Computed values

Within HSE06, neutral antisite Hf on the Ti sublattice (next to 4 S and 2 Se) in a sheet of Hf₃S₄Se₆Ti₂ (calculated in a cell of 30 atoms) is found to have a calculated largest E_g near the Fermi energy of 1.022 eV and a calculated gap between the highest occupied and lowest unoccupied levels of 1.022 eV.
Within HISS, Mn substituting for Hg in montroydite (HgO) (Pnma) (1 in 16) (remark: doubtful: the moment doesn't fit the electron count, so bands are partly filled on this k-mesh) is found to have a calculated largest E_g near the Fermi energy of 2.237 eV, a calculated gap between the highest occupied and lowest unoccupied levels of 0.000 eV, a cell spin magnetic moment of 4 Bohr magnetons and a largest local spin magnetic moment μ_spin of 3.510 Bohr magnetons. In experiments on undoped HgO (Pnma), the band gap is 2.2 eV (at an unstated temperature).
A neutral O vacancy in hexagonal H₃LaO₃ (calculated in a cell of 28 atoms) was studied in HSE06, where its calculated largest E_g near the Fermi energy equals 4.873 eV and its calculated gap between the highest occupied and lowest unoccupied levels equals 4.873 eV.
Within PBEsol, La at the Y position in 2H-CuO₂Y (1 of 8 replaced) is found to have a calculated largest E_g near the Fermi energy of 2.496 eV and a calculated gap between the highest occupied and lowest unoccupied levels of 2.496 eV. Experimentally, undoped CuO2Y (phase not stated) has an optical gap of 3.5 eV.